MACE-MPA-0 (machine-learned potential) gives Zr2Hf3CN4 [Immm] (+1.2% biaxial strain in the (001) plane) an energy difference ΔE with respect to the unstrained lattice of 5.515 meV atom⁻¹ and an average in-plane stress (tensile positive) of 6.052 GPa.
DFT (PBE) gives ZrSi3Ge4 [P3m1] a formation enthalpy of 0.15 eV/atom.
hybrid DFT (HSE06) predicts that ScTiO3 [R-3c] has a net magnetization of 0.20 Bohr magnetons per atom.
PBE+D3(BJ) predicts that 2H-WSe2 [P6_3/mmc] (-0.8% uniaxial strain along [1-100]) has a calculated Eg^dir of 1.610 eV. In the lab, unstrained WSe2 (P63/mmc) shows a smallest direct gap of 1.62 eV (300 K, piezoreflectance).
PET-OMAD-S (machine-learned potential) gives Al2ScYN4 [P4/mmm] a frequency of the lowest Γ-point optical mode (negative values denote imaginary frequencies) of -264.6 1/cm.
DFT (r2SCAN) predicts that Ni3Pd3CoMn [P-4m2] (-1% biaxial strain in the (001) plane) has a cell volume per atom of 12.7 A^3/atom.
hybrid DFT (HSE06) predicts that C40 CrSi2 [P6222] has a calculated Eg^dir of 1.629 eV. Measurements on it find a smallest direct gap of 0.67 eV (optical absorption).
PET-OMAD-S+D3(BJ) (machine-learned potential) gives Cd2AsCl [P3m1] an isotropic shear modulus μ (Hill approximation) of 8.02 GPa, a Hill-averaged Young's modulus of 22.16 GPa, a C11 of 67.18 GPa, a C12 of 50.18 GPa, a C13 of 19.72 GPa and a C33 of 25.07 GPa.
PBE+D3(BJ) predicts that PtNiTe2 [R3m] has an average DOS within approximately ±0.2 eV of the Fermi level of 0.523 states/eV per atom and an average band velocity magnitude at EF of 6.955 10⁵ m/s.
DFT (PBE) predicts that CsCl-type LiPd [Pm-3m] has a bulk modulus B0 of 75 GPa.
PET-MAD-S 1.6 (machine-learned potential) gives a sheet of TaSe2 (-2% uniaxial strain in its plane, at right angles to a shortest lattice vector) a frequency of the lowest Γ-point optical mode (negative values denote imaginary frequencies) of 127.9 1/cm.
GFN1-xTB (tight binding) predicts that rutile TiO2 (+1.5% biaxial strain in the (001) plane) (remark: without LO-TO splitting) has a highest phonon wavenumber at q = 0 (without LO–TO splitting) of 640 1/cm. In the lab, unstrained TiO2 (rutile, P42/mnm) shows a highest zone-centre phonon of 826 cm⁻¹ (Raman-active B2g mode).
MACE-MPA-0 (machine-learned potential) predicts that LaSc2N3 [P-3m1] has a formation enthalpy of -1.64 eV/atom.
DFT (PBE) gives ordered PtGe0.5Si0.5 [Pmma] an a of 4.973 angstrom, a length of lattice vector b of 4.979 angstrom, a lattice parameter c of 5.051 angstrom, a ρ of 13.04 g/cm^3, a mean nearest-neighbour distance of 2.501 angstrom and a distance from germanium to the closest atom in its first coordination shell of 2.497 angstrom.
DFT (PBE) predicts that Pd2As [Cmc2_1] has a cell volume per atom of 15.9 A^3/atom. In experiments on Pd2As (Cmc21), the volume is 14.98 Å³/atom (diffraction).
DFT (PBE) gives ordered Ta0.5Nb0.5Co2 [F-43m] (no spin) (remark: doubtful: it includes the strain energy of another functional's geometry) an E − E(FM start) of 0.35 meV per Co atom.